Computed values

r2SCAN gives AcCs$_{2}$S$_{4}$Y in R$\bar{3}$m a ΔE$_{f}$ of -2.13 eV atom⁻¹. r2SCAN predicts that Ag$_{2}$Lu$_{5}$Pd$_{4}$Y$_{2}$ in I4/mmm (remark: the magnetic order is undecided) has a net magnetization of 0.07 Bohr magnetons per atom. r²SCAN+rVV10 predicts that H$_{6}$MgSr$_{2}$ in P$\bar{3}$m1 has a mean atomic volume of 11.9 Å3/atom. r²SCAN+rVV10 predicts that H$_{6}$K$_{2}$Zr in P$\bar{6}$2m has a net magnetization of 0.00 Bohr magnetons per atom. PBEsol predicts that ordered Mg$_{0.125}$Zn$_{0.875}$ in P$\bar{6}$m2 has a mean atomic volume of 14.7 Å3/atom. r²SCAN+rVV10 predicts that Zr2S in P63/mmc has a solar absorptance of a flat surface of 46 %, a −ε′/ε″ (633 nm) of 0.09, a reflectance R at λ = 633 nm of 54 %, a light transmittance τ$_{v}$ of a layer of thickness 10 nm under daylight illumination of 29 % and a reflectance difference between polarizations at 633 nm of 11 points. r2SCAN predicts that PbNi(CN)4 in P2/c has a high-frequency dielectric constant of 3.57. r2SCAN predicts that Ru3Be in P4/mmm has a mean atomic volume of 12.1 Å3/atom. r²SCAN, for the best-conducting or the mean polarisation predicts that Bi$_{2}$LiO$_{5}$ in C2/c has a lowest plasmon energy for the electric field along the most conductive direction or averaged over directions of 1.47 eV. r²SCAN+rVV10 predicts that AgBa$_{2}$LiPo$_{4}$ in P$\bar{4}$m2 has a calculated density of 7.57 g/cc, a decomposition energy ΔE$_{d}$ (compound minus competing phases) of 17 meV per atom, a cohesive energy (E$_{coh}$) of 3.48 eV atom⁻¹ and an electronic DOS g(E$_{F}$) of 0.11 per eV per atom. r²SCAN+rVV10 gives KSnBi in P63mc a calculated band gap E$_{g}$ of 0.12 eV. Boltzmann equation in PET-MAD, on a structure that the potential relaxed and DFT didn't gives Li$_{2}$MgO$_{3}$Pd in Pmmm (temperature: 300) an orientationally averaged κ$_{ph}$ at T = 300 K from the BTE with MLIP force constants of 15.45 W/m-K, a largest principal value of the lattice thermal conductivity tensor at 300 K (machine learning interatomic potential, phonon BTE) of 27.85 W/m-K, a κ$_{L}$ along the lowest-κ direction at 300 K (MLIP, BTE) of 8.28 W/m-K, a lattice thermal conductivity anisotropy ratio κ$_{max}$/κ$_{min}$ at 300 K (BTE, machine-learned potential) of 3.36, a mean phonon thermal conductivity κ$_{ph}$ at 300 K for isotopically pure material (Boltzmann transport, machine-learned force field) of 16.02 W/m-K and a mean relative phonon linewidth at 300 K (BTE, machine-learning potential) of 1.8 %. r²SCAN+rVV10 predicts that K$_{2}$SnTe$_{3}$ in Cmc2$_{1}$ has a ΔE$_{f}$ of -0.72 eV atom⁻¹. r2SCAN gives BaPdF4 in I4/mcm a modulus of rigidity of 14 GPa and an elastic modulus of 38 GPa. DD-RSH-CAM gives F$_{4}$H$_{2}$K$_{2}$Si in Imm2 a calculated band gap E$_{g}$ of 10.54 eV. r2SCAN gives Ba$_{8}$Ge in Fm$\bar{3}$m a minimum plasma energy over polarizations of 1.47 eV, a solar absorptance of a flat surface of 51 %, a −ε′/ε″ (633 nm) of 0.00, a reflectance R at λ = 633 nm of 42 %, a light transmittance τ$_{v}$ of a layer of thickness 10 nm under daylight illumination of 41 % and a reflectance difference between polarizations at 633 nm of 0 points. r2SCAN gives B$_{2}$Na$_{3}$O$_{6}$Sc in P2$_{1}$/c a calculated density of 2.79 g/cc, a decomposition energy ΔE$_{d}$ (compound minus competing phases) of 9 meV per atom and a cohesive energy (E$_{coh}$) of 5.72 eV atom⁻¹. r2SCAN gives CsI$_{3}$Zn in P$\bar{1}$ a ΔE$_{f}$ of -1.17 eV atom⁻¹. PBE predicts that As$_{3}$SiZr$_{2}$ in P$\bar{4}$m2 has a mean atomic volume of 18.7 Å3/atom. PBE gives CuSnZr in F$\bar{4}$3m a calculated density of 7.48 g/cc, a decomposition energy ΔE$_{d}$ (compound minus competing phases) of 93 meV per atom, a cohesive energy (E$_{coh}$) of 4.60 eV atom⁻¹ and an electronic DOS g(E$_{F}$) of 0.56 per eV per atom. r²SCAN+rVV10 predicts that 1T-NbTe$_{2}$ has a solar absorptance of a flat surface of 56 %, a −ε′/ε″ (633 nm) of 0.00 and a reflectance R at λ = 633 nm of 40 %. r2SCAN gives ClOSc in P4/nmm a highest zone-centre vibrational wavenumber excluding the longitudinal-optical (LO) shift of 625 cm-1, a dominant Raman peak position (120–400 cm⁻¹ window) of 204 cm-1, a Raman scattering efficiency of the strongest peak in the 120–400 cm⁻¹ range of 184.6 10⁻⁹ per cm and steradian, a total Raman dS/dΩ (non-LO modes, 120–400 cm⁻¹) of 320.7 10⁻⁹ per cm and steradian and an area of the most intense Raman band in the 120–400 cm⁻¹ range as a percentage of the full-spectrum area of 47 %. a calculation of effective masses (r²SCAN on HSE06's structure, without spin-orbit coupling) predicts that LuMg$_{4}$NO$_{4}$ in I4/mmm has an average effective mass of holes of 0.29 m₀, a conduction-band density of states effective mass of 0.65 m₀, an electron effective mass in the lightest direction of 0.14 m₀, a vertical energy gap from the conduction band edge to the next band up of 1.77 eV, a DOS effective mass m$_{d}$* for holes of 1.42 m₀ and a lowest hole effective mass in any crystal direction of 0.19 m₀. r²SCAN+rVV10 gives Bi$_{2}$Cs$_{2}$Ni in Cmcm a net magnetization of 0.00 Bohr magnetons per atom. r²SCAN+rVV10 gives Ga$_{2}$MgSe$_{4}$ in P$\bar{3}$m1 a ΔE$_{f}$ of -0.92 eV atom⁻¹. an independent-particle absorption spectrum (r²SCAN, shifted to HSE06's gap) predicts that NaBaP in P-62m has an absorption onset (α = 1 μm⁻¹) of 1.69 eV, an ε$_{∞}$ (IPA) of 7.23, a spread in the absorption edge across light polarizations of 0.40 eV and a calculated energy of the absorption threshold above the fundamental gap of 0.14 eV. r²SCAN+rVV10 gives TiTe in P-6m2 a mean atomic volume of 21.1 Å3/atom. Experimentally, TiTe (P63/mmc) has a volume of 20.34 Å³/atom (diffraction). HSE06 predicts that zinc blende CdTe in F$\bar{4}$3m has a ΔE$_{f}$ of -0.59 eV atom⁻¹. As measured, CdTe (F-43m) has a formation enthalpy of -92.5 kJ/mol, or -0.479 eV/atom (single crystal, 298 K). anisotropic Eliashberg theory in PBEsol gives BiRhY in F$\bar{4}$3m an anisotropic Eliashberg T$_{c}$ of 1.2 K. HSE06 predicts that F$_{6}$H$_{3}$N in P2$_{1}$ has a calculated band gap E$_{g}$ of 9.41 eV. HSE06 gives Hg2AlPSe2 in Cc a ΔE$_{f}$ of -0.46 eV atom⁻¹. r2SCAN predicts that BiCl in C2/m has a calculated smallest valence-to-conduction band separation at the same k-point of 1.03 eV.